[DFT (r2SCAN)] triclinic Nb8Ta7HfC16 (P-1): average volume per atom = 11.3 Å³/atom
[r2SCAN+rVV10] BaCu2Sb2 (P4/nmm): average volume per atom = 23.2 Å³/atom
[hybrid DFT (HSE06)] orthorhombic Cu2AgPS4 (Pmn2_1): average volume per atom = 18.9 Å³/atom
[DFT (r2SCAN)] tetragonal AgPd6Nb (P4/mmm): average volume per atom = 15.4 Å³/atom
[DFT (r2SCAN)] orthorhombic InCo2Er (Pmma): average volume per atom = 17.7 Å³/atom
[DFT (r2SCAN)] Ga4GeSb2Te (I-4): average volume per atom = 27.7 Å³/atom
[r2SCAN+rVV10] CrB-type NbB (Cmcm): average volume per atom = 11.4 Å³/atom [expt.: volume 11.39 Å³/atom (diffraction)]
[DFT (r2SCAN)] tetragonal CdPt2Gd2 (P4/mbm): average volume per atom = 22.4 Å³/atom
[DFT (r2SCAN)] monoclinic Ca4Ge2O (P2_1/m): average volume per atom = 25.4 Å³/atom
[DFT (r2SCAN)] monoclinic In3Mg9Sr (C2/m): average volume per atom = 24.5 Å³/atom
[r2SCAN+rVV10] YTa3N6 (P21/m): average volume per atom = 11.3 Å³/atom
[DFT (r2SCAN)] ErNi3Al9 (R32): average volume per atom = 15.8 Å³/atom [expt.: volume 16.05 Å³/atom (diffraction)]
[DFT (r2SCAN)] Cs3Ca2Br7 (I4/mmm): average volume per atom = 39.7 Å³/atom
[hybrid DFT (HSE06)] orthorhombic VO (Pmmn): average volume per atom = 9.8 Å³/atom [expt.: VO (Fm-3m): volume 8.74 Å³/atom (diffraction)]
[r2SCAN+D4] As4Se2S (R-3m): average volume per atom = 22.8 Å³/atom
[DFT (r2SCAN)] tetragonal Pd3Ge (I4/mcm): average volume per atom = 14.9 Å³/atom
[DFT (r2SCAN)] Ta3GaC (Cmcm): average volume per atom = 14.6 Å³/atom
[r2SCAN+U] Sc2In4O9 (P-3c1): average volume per atom = 12.4 Å³/atom
[DFT (r2SCAN)] Ca3Cu4 (Immm): average volume per atom = 21.8 Å³/atom
[r2SCAN+rVV10] Bi3SbS6 (P21/m): average volume per atom = 25.1 Å³/atom
[DFT (r2SCAN)] LaP5 (P21/m): average volume per atom = 21.8 Å³/atom
[DFT (r2SCAN)] tetragonal AlZn2AgTe4 (I-42m): average volume per atom = 29.6 Å³/atom
[r2SCAN+U] LiV4O10 (P1): average volume per atom = 14.0 Å³/atom
[DFT (r2SCAN)] cubic Co2Zr4N (Fd-3m): average volume per atom = 16.1 Å³/atom
[DFT (r2SCAN)] NaGdO2 (R-3m): average volume per atom = 14.3 Å³/atom [expt.: NaGdO2 (I41/amd): volume 14.28 Å³/atom (diffraction)]
[DFT (r2SCAN)] orthorhombic Sn2Rh2Ti (Pmmn): average volume per atom = 18.4 Å³/atom
[DFT (r2SCAN)] monoclinic NbHf2C2 (C2/c): average volume per atom = 14.4 Å³/atom
[hybrid DFT (HSE06)] BeP2 (C2/c): average volume per atom = 15.7 Å³/atom
[DFT (r2SCAN)] V2Cu3Sb4 (P63/mmc): average volume per atom = 18.6 Å³/atom
[r2SCAN+rVV10] TbIrIn (P-62m): average volume per atom = 21.0 Å³/atom
[r2SCAN+rVV10] rhombohedral NbTe2 (R3m): average volume per atom = 27.6 Å³/atom [expt.: NbTe2 (C2/m): volume 26.20 Å³/atom (diffraction)]
[hybrid DFT (HSE06)] monoclinic MnBO3 (C2/c): average volume per atom = 9.1 Å³/atom